Computed values

r2SCAN+rVV10 gives RaZrSe3 (radium zirconium selenide) [P63cm] a bulk modulus B_0 of 38 GPa.
r²SCAN predicts that K4TeO5 [I4] has a bulk modulus B_0 of 29 GPa.
r²SCAN predicts that Li4MgHf15N20 (lithium magnesium hafnium nitride) [P4/m] has a bulk modulus B_0 of 256 GPa.
r²SCAN predicts that Mo2RuAl4B2 (molybdenum ruthenium aluminum boride) [I-4m2] has a bulk modulus B_0 of 209 GPa.
r2SCAN+rVV10 predicts that PbSn2Te3 (lead tin telluride) [Cmc21] has a bulk modulus B_0 of 25 GPa.
r²SCAN gives BaCaCd2P4Sn2 [R3m] a bulk modulus B_0 of 51 GPa.
r2SCAN+U predicts that Rb2CuOsO6 [I4/mmm] has a bulk modulus B_0 of 70 GPa.
r²SCAN gives LiCa4Ni3H12 (lithium calcium nickel hydride) [Im-3m] a bulk modulus B_0 of 82 GPa.
r²SCAN gives the Ti-W-Re compound TiW6Re3 [P4/mmm] a bulk modulus B_0 of 315 GPa.
r²SCAN gives AlB2-type BaGa2 [P6/mmm] a bulk modulus B_0 of 41 GPa.
r²SCAN gives LaRh3O6 (lanthanum rhodium oxide) [Pnma] a bulk modulus B_0 of 198 GPa.
r²SCAN predicts that BO3PSr3 [P63/mmc] has a bulk modulus B_0 of 61 GPa.
r²SCAN gives LiNi2Si (lithium nickel silicide) [Fm-3m] a bulk modulus B_0 of 166 GPa.
r²SCAN predicts that Nb8InSb (niobium indium antimonide) [P4/mmm] has a bulk modulus B_0 of 160 GPa.
r²SCAN predicts that antifluorite Li2O has a bulk modulus B_0 of 87 GPa. As measured, Li2O (Fm-3m) has a bulk modulus of 82 GPa (300 K, from elastic constants by inelastic neutron scattering).
r²SCAN gives Cd2OSe [I-42d] a bulk modulus B_0 of 75 GPa.